Simulation summary

gamma-MgH<sub>2</sub>, neutral missing Mg atom, H-rich limit, 24-atom supercell by PBEsol (remark: doubtful: it includes the strain energy of another functional's geometry) -> energy of formation 1.9 eV
osbornite (TiN), (001) face, 10.6 Å thick film by MEAM (force field) -> specific surface energy 1.8 J/m²
2H-Ag(11-20) slab, 5.9 Å thick film by WC (remark: doubtful: it includes the strain energy of another functional's geometry) -> specific surface energy 1.1 J/m² [experiment: Ag (Fm-3m): mean surface energy = 1.14 J/m² (crystal-vapour)]
Al<sub>2</sub>NP(11-20) slab [P3m1, no. 156], 5.2 Å thick film by PBEsol -> specific surface energy 0.8 J/m²
B3 AlAs(110) slab, 4.0 Å thick film by HSE06 -> theoretical E<sub>g</sub>^dir 2.981 eV [experiment: bulk AlAs (cubic, F-43m): smallest direct gap = 2.95 eV]
R-Nb<sub>2</sub>O<sub>5</sub> by HSE06@PBE -> theoretical E<sub>g</sub>^dir 4.991 eV [experiment: Nb2O5 (orthorhombic, Pbam): band gap = 3.5 eV]
YScInN<sub>3</sub>(010) slab [Imm2, no. 44], 9.5 Å thick film by PET-OMat-S (machine-learned potential) -> specific surface energy 0.8 J/m²
ordered In<sub>0.4</sub>Al<sub>0.6</sub>P<sub>0.4</sub>As<sub>0.6</sub> [Cm, no. 8] by RPBE+D3 (remark: doubtful: it includes the strain energy of another functional's geometry) -> formation energy from the elements -0.4 eV/atom
CdF2, (111) film, about 10 Å thick, with Cl for the outermost F by r2SCAN -> electron affinity 5.0 eV
InGa<sub>2</sub>N<sub>3</sub> [P6<sub>3</sub>/mcm, no. 193] by rev-vdW-DF2 -> V/N 17 Å^3/atom
ZrO<sub>2</sub>(100) slab [P4<sub>2</sub>/nmc, no. 137], 3.6 Å thick film by vdW-DF -> valence band maximum below the vacuum level 6.4 eV
SnSi3C4 [P3m1], (11-20) surface, 6.4 Å film by PBE -> mean distance to the closest neighbouring atom 1.858 angstrom, extent of the slab's atomic coordinates along the surface normal 5.657 angstrom, shortest interatomic distance d<sub>min</sub> 1.765 angstrom
HgZnSeTe [R3m], P substituting for Te, 1 in 7 by PBEsol -> energy of substitution 0.5 eV
BiSbTe3 [R3m], sheet, 2 layers by HSEsol (remark: doubtful) -> electron affinity 4.6 eV
TaP(110) slab [I4<sub>1</sub>md, no. 109], 5.9 Å thick film by r2SCAN -> mean distance to the closest neighbouring atom 2.459 angstrom, extent of the slab's atomic coordinates along the surface normal 4.915 angstrom, shortest interatomic distance d<sub>min</sub> 2.353 angstrom
CdHgBr2I2 [P-4m2], S substituting for I, 1 in 8 by PBE+D3(BJ) -> a-axis lattice constant 4.273 angstrom, length of lattice vector c 11.75 angstrom, mean dopant–neighbour distance over the 2 closest atoms 2.492 angstrom, per-atom volume change ΔV/V<sub>0</sub> -2.406 %
ordered GaTe<sub>0.5</sub>Se<sub>0.5</sub> [P6<sub>3</sub>mc, no. 186], free-standing 2D crystal, 1L by r2SCAN+D3(BJ) -> mean distance to the closest neighbouring atom 2.497 angstrom, vertical height h between the lowest and highest atoms 4.836 angstrom, a-axis lattice constant 3.919 angstrom
ordered Ga<sub>0.6</sub>Al<sub>0.4</sub>As<sub>0.2</sub>Sb<sub>0.8</sub> [Cm, no. 8] by PBEsol -> aggregate compressional wave velocity V<sub>P</sub> 4.445 km s⁻¹, isotropic aggregate V<sub>S</sub> 2.535 km s⁻¹, θ<sub>D</sub> from the mean sound velocity 277.8 K
ordered Si<sub>0.5</sub>Ge<sub>0.5</sub> [Pmma, no. 51], neutral Si-on-Ge antisite, biaxial ε<sub>∥</sub> = -1.2% in (100) ({110} in cubic indices), 32 atoms/cell by PBEsol -> average outward breathing displacement of the defect's nearest neighbours -0.039 angstrom, maximum host-atom displacement Δr<sub>max</sub> 0.040 angstrom
Na3BiSe4 [I-43m], neutral Se-on-Bi antisite, 32-atom cell by PBEsol -> theoretical largest energy gap near the Fermi level 0.853 eV, theoretical E<sub>gap</sub> (HOMO-LUMO) 0.000 eV
ordered Hg<sub>0.25</sub>Zn<sub>0.75</sub>Te<sub>0.75</sub>Se<sub>0.25</sub> [Cm, no. 8] by revPBE -> conduction-band effective mass 0.06 m0
TiBrCl [P4/nmm, no. 129], neutral Ti-on-Br antisite, 24-atom supercell, elemental reference states by LDA (remark: doubtful) -> energy of formation 3.9 eV
NbWS2Se2 [P3m1], Cl substituting for Se (next to 3 Nb), 25% Cl by r2SCAN -> DOS within ~0.4 eV of E<sub>F</sub> 0.187 states/eV per atom
YInN<sub>2</sub> [R-3m, no. 166], neutral missing Y atom, 28 atoms/cell by PBEsol -> total spin moment per cell 3.001 Bohr magnetons, largest local magnetic moment (spin contribution) 0.223 Bohr magnetons
In<sub>2</sub>Te<sub>5</sub>(100) slab [I4/m, no. 87], 4.0 Å thick film by PBEsol -> workfunction 5.6 eV
Cs<sub>6</sub>InAs<sub>3</sub> [P2<sub>1</sub>/m, no. 11] by PBE -> mean interatomic distance between cesium and its 11 nearest neighbouring atoms 4.012 angstrom
Ni [Fm-3m], (111) surface, 4.1 Å film by WC -> theoretical energy gap 0.0 eV [experiment: bulk Ni (Fm-3m): band gap = 0 eV (a metal, no gap)]
2H-WTe<sub>2</sub>, free-standing 2D crystal, 4L by HSE06@PBE (remark: doubtful: the step to a band edge, which was taken from another method's bands, may not hold here) -> theoretical E<sub>g</sub>^dir 1.470 eV
GeSi3 [P21/m] by PBE -> V/N 21 Å^3/atom
ordered NbMoSe<sub>0.5</sub>S<sub>2.5</sub> [Pm, no. 6] by r2SCAN -> crystal density 5.788 g cm⁻³, mean distance to the closest neighbouring atom 2.434 angstrom, a-axis lattice constant 6.295 angstrom, b-axis length 3.302 angstrom, length of lattice vector c 8.795 angstrom, lattice parameter β (conventional cell) 104.5 degrees
NaHS(010) slab [P2<sub>1</sub>/m, no. 11], 9.0 Å thick film by HSE06 -> electron affinity 1.9 eV
HfSiO<sub>4</sub>(010) slab [Cmmm, no. 65], 6.5 Å thick film by HSE06@PBE -> theoretical E<sub>g</sub>^dir 4.043 eV